{"formula": "alpha-germanium monotelluride", "sg": "R3m", "case": "(0001) in-plane biaxial strain of -0.75%", "xc": "PBEsol", "electron band mass [m0]": 0.10}
{"formula": "ordered In₀.₇₅Ga₀.₂₅P", "sg": "R3m", "xc": "r2SCAN", "crystallographic density Dx [g/cc]": 4.588, "avg. NN distance rNN [Å]": 2.479, "unit cell dimension a [Å]": 4.095, "lattice constant c [Å]": 40.23, "average nearest-neighbor distance at the 4-coordinate P site [Å]": 2.511}
{"formula": "O4 P1 Ta1", "sg": "Cmmm", "xc": "MACE-MPA-0+D3(BJ) (machine-learned potential)", "remark": "without LO-TO splitting", "highest optical phonon frequency at Γ [cm^-1]": 622}
{"formula": "ZnRh", "sg": "Pm-3m", "xc": "PBEsol", "K0 [GPa]": 201}
{"formula": "cubic perovskite lead metastannate", "sg": "Pm3̄m", "xc": "TPSS", "calculated minimum direct band gap [eV]": 2.515, "experiment": "PbSnO3 (Fd-3m): band gap 2.8 eV (powder, UV-vis diffuse reflectance)"}
{"formula": "tungsten telluride (WTe₂)", "case": "2D form, +1.6% in-plane uniaxial strain perpendicular to the shortest lattice vector", "xc": "HSE06@PBE", "calculated band-gap energy [eV]": 1.6}
{"formula": "In5PSb4", "sg": "R3m", "case": "+6.75% shear strain between [0001] and [1-100]", "xc": "PBE", "calculated band-gap energy [eV]": 0.0}
{"formula": "B2 CoFe", "sg": "Pm3̄m", "xc": "LDA", "average volume per atom [Å3/atom]": 11, "experiment": "volume 11.66 Å³/atom (diffraction)"}
{"formula": "C2 Si1 W1", "sg": "P3m1", "xc": "PBEsol", "crystallographic density Dx [g/cc]": 8.540, "avg. NN distance rNN [Å]": 1.930, "unit cell dimension a [Å]": 3.092, "lattice constant c [Å]": 22.16, "average nearest-neighbor distance at the 4-coordinate W site [Å]": 2.039}
{"formula": "famatinite-type Cu₃AsSe₄", "case": "[100] axis strained uniaxially by +3%", "xc": "r2SCAN", "average volume per atom [Å3/atom]": 22}
{"formula": "Al1 As3 Ga1 In1", "sg": "P3m1", "xc": "GFN1-xTB (tight binding)", "lowest Γ-point phonon frequency excluding acoustic modes (imaginary reported as negative) [cm^-1]": 14.47}
{"formula": "Ga5AlN6", "sg": "Cm", "xc": "RPBE", "mh* (harmonic average over directions) [m0]": 0.436}
{"formula": "C2 Si1 Ti1", "sg": "P6₃mc", "xc": "PBE", "ΘD (elastic) [K]": 688.0}
{"formula": "PbSi3C2Ge2", "sg": "Cmm2", "xc": "rev-vdW-DF2", "calculated band-gap energy [eV]": 0.0}
{"formula": "Ge1 O6 Sc2 Ti1", "sg": "R3", "xc": "PBE", "remark": "doubtful", "electron band mass [m0]": 2.51}
{"formula": "gallium(III) nitride (GaN)", "case": "+2.4% (101̄0) biaxial strain, out-of-plane dimension fixed", "xc": "Tersoff (force field)", "strain energy Es [meV atom⁻¹]": 18.75, "mean in-plane stress σ∥ (positive = tensile) [GPa]": 10.44}
{"formula": "AgCuCl2", "sg": "P3m1", "case": "at 4 GPa", "xc": "GFN1-xTB (tight binding)", "remark": "without LO-TO splitting", "highest optical phonon frequency at Γ [cm^-1]": 296}
{"formula": "trimagnesium diphosphide (Mg₃P₂)", "sg": "Pn3̄m", "xc": "PBE", "calculated band-gap energy [eV]": 1.1, "experiment": "Mg3P2 (Ia-3): band gap 1.6 eV (approximate value)"}
{"formula": "ordered Cd₀.₅Zn₀.₅Se", "sg": "R3m", "case": "in the CdZnS₂ lattice", "xc": "PBE+D4", "calculated band-gap energy [eV]": 1.0, "experiment": "unstrained Cd0.5Zn0.5Se (alloy, F-43m): band gap 2.1 eV (experimental value quoted from Adachi's 2009 compilation)"}
{"formula": "YScInN3", "sg": "I4mm", "xc": "PBEsol", "calculated band-gap energy [eV]": 0.5}
{"formula": "ordered Sn₀.₅Si₀.₅O₂", "sg": "Cmmm", "case": "(001) in-plane biaxial strain of -2%", "xc": "r2SCAN", "calculated band-gap energy [eV]": 3.4}
{"formula": "Mo2 S7 Se1 W2", "sg": "Cm", "case": "(100) in-plane biaxial strain of -2.4%", "xc": "PET-OMat-S+D3(BJ) (machine-learned potential)", "average volume per atom [Å3/atom]": 17}
{"formula": "Bi2Te3", "case": "sheet, -1% biaxial strain in its plane", "xc": "PBE0@PBE", "electron affinity χ [eV]": 3.8}
{"formula": "Ge2 O8 Si1 Sn1", "sg": "Pmmm", "case": "(001) in-plane biaxial strain of +1.5%", "xc": "PBE", "remark": "doubtful", "static relative permittivity": 23}
{"formula": "Mo3 Se2 Te6 W1", "sg": "Imm2", "xc": "vdW-DF-cx", "remark": "doubtful: it includes the strain energy of another functional's geometry", "heat of formation [eV/atom]": -0.2}
{"formula": "Ba2 Fe1 O6 Te1", "sg": "Fm3̄m", "xc": "PBEsol", "crystallographic density Dx [g/cc]": 6.751, "avg. NN distance rNN [Å]": 2.207, "unit cell dimension a [Å]": 8.169, "average nearest-neighbor distance at the 6-coordinate Fe site [Å]": 2.034}
{"formula": "ScGa3O6", "sg": "Cm", "case": "+2% biaxial strain in the (001) plane", "xc": "PET-OMat-S+D3(BJ) (machine-learned potential)", "strain energy Es [meV atom⁻¹]": 8.632, "mean in-plane stress σ∥ (positive = tensile) [GPa]": 5.948}
{"formula": "K1 O6 Sn2 Y1", "sg": "I4̄2m", "xc": "HSE06@PBE", "calculated minimum direct band gap [eV]": 3.487}
{"formula": "In1 N3 Sc2", "sg": "P3̄m1", "case": "(0001) in-plane biaxial strain of +0.8%", "xc": "SevenNet-0 (machine-learned potential)", "strain energy Es [meV atom⁻¹]": 1.664, "mean in-plane stress σ∥ (positive = tensile) [GPa]": 2.791}
{"formula": "HfZrTi2O8", "sg": "Cmm2", "case": "+1% uniaxial strain along [100], other dimensions held", "xc": "PBEsol", "remark": "without LO-TO splitting", "highest optical phonon frequency at Γ [cm^-1]": 777}
{"formula": "Nb1 S4 Se4 V3", "sg": "P3m1", "xc": "LDA", "remark": "doubtful: it includes the strain energy of another functional's geometry", "heat of formation [eV/atom]": -0.9}
{"formula": "CuCl2", "sg": "P4/mmm", "xc": "PBE+D3", "remark": "doubtful: it includes the strain energy of another functional's geometry", "heat of formation [eV/atom]": -0.3, "experiment": "CuCl2 (C2/m): formation enthalpy -220.1 kJ/mol (298 K)"}